First-principles data

| Compound | Space group | System | lab value | Functional | Cell volume per atom [Å3/atom] |
|---|---|---|---|---|---|
| otavite (CdCO3) | R-3c | +1.5% biaxial strain in the (0001) plane | unstrained CdCO3 (R-3c): volume = 11.39 Å³/atom (diffraction) | CHGNet 0.3.0 (machine-learned potential) | 12.1 |